Formula & Symmetry & Case & experiment & Functional & Result \\
\hline
HgRh2S4 & P-3m1 & - & - & r2SCAN & volume per atom 21 A^3/atom \\
orthorhombic AgMgPS$_4$ & Pna2$_1$ & - & - & HSE06 & calculated band-gap energy 3.1 eV \\
monoclinic B$_4$ReU & P2/m & - & - & r2SCAN & site magnetic moment (max.) 1.57 μB; net magnetization 0.00 T; absolute DOS spin polarization at E$_F$ 0.00 %; min(E$_{non}$-FM) − E$_{FM}$ -25 meV per magnetic atom \\
trigonal IrNi$_3$S$_8$ & P-3m1 & - & - & r2SCAN & mass density 5.23 g/cc; ΔE vs. competing phases 108 meV per atom; cohesive energy 4.07 eV/atom; D(E$_F$) 0.32 per eV per atom \\
monoclinic CuHfKSe$_3$ & P2$_1$/m & (0 0 1)-oriented surface & - & r2SCAN & surface energy per unit area 0.3 J m-2 \\
B-ditantalum pentoxide & C2/c & - & Ta2O5 (Amm2): band gap 4.0 eV (powder, diffuse reflectance); Ta2O5 (phase not stated): band gap 4.0 eV (n-type), density 8.2 g/cm³ (printed as specific gravity) & HSE06 & calculated smallest direct band-gap energy E$_g$,dir 4.92 eV; calculated band gap in the presence of spin-orbit coupling 4.70 eV; mass density 8.73 g/cc; ΔE vs. competing phases 9 meV per atom \\
rhombohedral S$_2$SnSr & R-3m & (0001)-oriented surface & - & r2SCAN & surface energy per unit area 0.1 J m-2 \\
triclinic Ag$_{15}$AsHgMoO$_{16}$S$_2$Te$_4$ & P1 & - & - & r2SCAN & ΔE$_f$ -0.8 eV/atom \\
hexagonal C$_2$Hf$_3$Hg & P6$_3$/mmc & - & - & r2SCAN & modulus of elasticity in shear 105 GPa; Young's modulus E 260 GPa \\
monoclinic Ag$_3$Cs$_4$LiS$_2$Te$_2$ & P2 & - & - & HSE06+D3 & calculated band-gap energy 2.1 eV \\
monoclinic Cu$_3$PS$_2$Se$_2$ & C2 & - & - & r2SCAN & calculated smallest direct band-gap energy E$_g$,dir 0.81 eV \\
monoclinic BiInO$_6$Sr$_2$ & P2$_1$/c & - & - & r2SCAN & volume per atom 14 A^3/atom \\
C40 NbSi2 & P6222 & dilute Os solute & - & r2SCAN & heat of solution of osmium on the niobium sublattice -0.34 eV; solution energy of Os on the Nb site at saturation 1.10 eV; volume change per Os atom substituting for Nb -6.6 Å³; binding energy E$_{bind}$ of the Os–vacancy pair (Os on the Nb sublattice) 0.67 eV \\
orthorhombic CsS$_2$ScSeZn & Cmc2$_1$ & - & - & HSE06 & calculated band-gap energy 3.0 eV \\
triclinic AcBi$_7$O$_{48}$PaSc$_7$Sr$_{16}$ & P-1 & - & - & HSE06 & magnetic moment per atom 0.0 Bohr magnetons per atom \\
tetragonal Hg$_{11}$Te$_{13}$ & P-42m & non-spin-polarized & - & r2SCAN+rVV10 & volume per atom 36 A^3/atom \\